Simulation summary

MgHgSn2P4 (I-4, no. 82)
functional: HSE06
computed energy band gap: 1.3 eV

TaIrSi (F-43m, no. 216), under biaxial strain of -0.75% in the (001) plane
functional: TPSS
V/N: 17 Å^3/atom
lab value: unstrained TaIrSi (Pnma): volume = 14.64 Å³/atom (diffraction)

Ca6Si2O (Fm-3m, no. 225)
functional: r2SCAN
computed minimum direct band gap: 0.528 eV

Li3InAl2S6 (I-4, no. 82)
functional: r2SCAN
density ρ: 2.544 g cm⁻³
avg. NN distance r_NN: 2.323 Å
a-axis length: 5.613 Å
unit-cell edge length c: 31.65 Å
average distance from the S site to its 4 nearest neighbors: 2.386 Å

MgTiTeO6 (P312)
functional: PBEsol
enthalpy of formation: -2.1 eV per atom

LuZnPO (R-3m, no. 166), uniaxially strained by -2.4% along [1-100]
functional: r2SCAN0
computed energy band gap: 2.4 eV

MoVSe4 (P-6m2, no. 187)
functional: LDA (VWN)
magnetization M: 0.1 μB per atom

HfV2Al4 (I4/mmm, no. 139)
functional: PET-OMAD-S (machine-learned potential)
softest optical mode frequency at q = 0 (negative if unstable): 117.7 cm-1

Pb2MgSnSe4 (P2/m, no. 10), cell parameters taken from Pb2CdSnSe4
functional: MACE-MPA-0 (machine-learned potential)
remark: without LO-TO splitting
highest phonon wavenumber at q = 0 (without LO–TO splitting): 170 cm-1

TiRh7 (Fm-3m, no. 225)
functional: r2SCAN+rVV10
enthalpy of formation: -0.4 eV per atom

MgPt2In (P4/mmm)
functional: LDA
computed energy band gap: 0.0 eV

MoTa2W3 (P4/mmm)
functional: r2SCAN
out-of-plane (c-axis) ρλ product: 10.54 10⁻¹⁶ Ω m²

TlMgBiBr6 (P312, no. 149)
functional: PET-OMat-S (machine-learned potential)
enthalpy of formation: -1.2 eV per atom

MgSnO3 (P21/m), -1.6% uniaxial strain along [010]
functional: PET-OMat-S (machine-learned potential)
energy relative to the unstrained structure: 2.152 meV/atom
axial stress under uniaxial loading (tensile positive): -3.192 GPa

SrTaIr2Al (I-4m2, no. 119), cell parameters taken from SrHfIr2Al
functional: LDA
DOS near E_F (about ±0.2 eV): 0.757 states/eV per atom

Fe7Ga (I4/mmm, no. 139), under biaxial strain of +1.5% in the (110) plane
functional: HSE06
computed energy band gap: 0.0 eV

HfFeIrIn (F-43m, no. 216)
functional: r2SCAN
softest optical mode frequency at q = 0 (negative if unstable): 161.3 cm-1

Cs2SrCaH6 (Fm-3m, no. 225)
functional: PBEsol
remark: without LO-TO splitting
highest phonon wavenumber at q = 0 (without LO–TO splitting): 1255 cm-1

Li2TlI3 (P-4m2, no. 115), pressurized to 4 GPa
functional: vdW-DF3-opt1
V/N: 28 Å^3/atom

Ti3Cu2 (I4/mmm, no. 139), cell parameters taken from Zr3Cu2
functional: HSE06
remark: without LO-TO splitting
highest phonon wavenumber at q = 0 (without LO–TO splitting): 182 cm-1

Mg4Bi2O (I4/mmm)
functional: HSEsol
electron effective mass m*: 0.22 mₑ

CdIn2GeO6 (R3)
functional: PBEsol
bulk elastic modulus: 162 GPa

Ag3CuCl4 (I-42m, no. 121)
functional: PBEsol
computed minimum direct band gap: 0.437 eV

Cs2SeF2Cl4 (I4/mmm, no. 139), uniaxially strained by +2.25% along [110]
functional: r2SCAN
energy relative to the unstrained structure: 0.591 meV/atom
axial stress under uniaxial loading (tensile positive): 0.292 GPa